DFT results

When orthorhombic CaOs₂B₂ in Fddd, no. 70 is calculated with r2SCAN, the atomic volume is 14.7 Å³/atom. We ran r2SCAN+rVV10 on orthorhombic BaMgSi in Pnma, no. 62 and found that its atomic volume is 27.4 Å³/atom. In experiments on BaMgSi (P4/nmm), the volume is 27.88 Å³/atom (diffraction). We ran r2SCAN+rVV10 on trigonal Ni₂Cr₂O₇ in P-31m, no. 162 and found that its atomic volume is 13.0 Å³/atom. When hexagonal CrMnAlC in P6₃mc, no. 186 is calculated with PBEsol, the atomic volume is 10.8 Å³/atom. When triclinic Fe₂O₃ in P1, no. 1 is calculated with r2SCAN+U, the atomic volume is 11.0 Å³/atom. Experimentally, Fe2O3 (R-3c) has a volume of 10.09 Å³/atom (diffraction). When GdO(OH) in R3m is calculated with r2SCAN+rVV10, the atomic volume is 13.2 Å³/atom. We ran r2SCAN+D4 on monoclinic ordered GeSe₀.₅S₀.₅ in Pm, no. 6 and found that its atomic volume is 23.1 Å³/atom. We ran r2SCAN on hexagonal LuIrBe in P-6m2, no. 187 and found that its atomic volume is 16.7 Å³/atom. When trigonal CsNi₃Se₂S₂ in P-3m1, no. 164 is calculated with PBE, the atomic volume is 25.9 Å³/atom. When tetragonal LiLaVO₄ in P4/nmm, no. 129 is calculated with r2SCAN+U, the atomic volume is 11.7 Å³/atom. When rhombohedral KCr(CO₃)₂ in R-3, no. 148 is calculated with r2SCAN, the atomic volume is 11.9 Å³/atom. We ran r2SCAN+U on V(PO4)F in C2/c and found that its atomic volume is 11.6 Å³/atom. When tetragonal LaMgIr₂Si in P4/nmm, no. 129 is calculated with PBE, the atomic volume is 19.6 Å³/atom. We ran r2SCAN on Na2Ta3Se9 in Amm2 and found that its atomic volume is 25.3 Å³/atom. We ran r2SCAN on monoclinic SnP₄F₂ in Pm, no. 6 and found that its atomic volume is 19.9 Å³/atom. We ran r2SCAN on BaMnO4 in I41/a and found that its atomic volume is 15.5 Å³/atom. Experiment gives BaMnO4 (Pnma) a volume of 15.10 Å³/atom (diffraction). When hexagonal ErPtSn in P-62m, no. 189 is calculated with PBE, the atomic volume is 21.6 Å³/atom. We ran r2SCAN on tetragonal NbNi₂Si₂ in I4/mmm, no. 139 and found that its atomic volume is 12.8 Å³/atom. When trigonal Cs₂ZrCl₆ in P-3m1, no. 164 is calculated with r2SCAN+rVV10, the atomic volume is 29.9 Å³/atom. In experiments on Cs2ZrCl6 (Fm-3m), the volume is 31.31 Å³/atom (diffraction). We ran r2SCAN+rVV10 on orthorhombic HgP₂N₄ in Ama2, no. 40 and found that its atomic volume is 11.3 Å³/atom. When hexagonal K₂NaSb in P6₃/mmc, no. 194 is calculated with r2SCAN+rVV10, the atomic volume is 36.8 Å³/atom. We ran r2SCAN on cubic MnCo in Pm-3m, no. 221 and found that its atomic volume is 11.5 Å³/atom. When rhombohedral Lu₂HfN₃Br in R-3m, no. 166 is calculated with r2SCAN+rVV10, the atomic volume is 15.4 Å³/atom. When hexagonal Sc₂BeSi₃ in P6/mmm, no. 191 is calculated with r2SCAN, the atomic volume is 15.7 Å³/atom. When orthorhombic Cr₃AlB₂ in Pmm2, no. 25 (no spin) is calculated with r2SCAN, the atomic volume is 9.8 Å³/atom. When orthorhombic NbOsAs in Pnma, no. 62 is calculated with PBE, the atomic volume is 15.8 Å³/atom. When orthorhombic CdMnOF₂ in I2₁2₁2₁, no. 24 is calculated with r2SCAN+U, the atomic volume is 13.3 Å³/atom. We ran r2SCAN on CuFeSe2 in Fmm2 and found that its atomic volume is 21.1 Å³/atom. Measurements on CuFeSe2 (P-42c) find a volume of 21.12 Å³/atom (diffraction). We ran r2SCAN on NaLi3Ba in Cm and found that its atomic volume is 34.0 Å³/atom. We ran HSE06 on trigonal LiAgCrF₆ in P312, no. 149 and found that its atomic volume is 13.4 Å³/atom. We ran r2SCAN+rVV10 on CsTlY2Te4 in P63/mmc and found that its atomic volume is 36.4 Å³/atom. When monoclinic BiSI in C2/m, no. 12 is calculated with r2SCAN+D4, the atomic volume is 32.0 Å³/atom. In the lab, BiSI (Pnma) shows a volume of 29.62 Å³/atom (diffraction).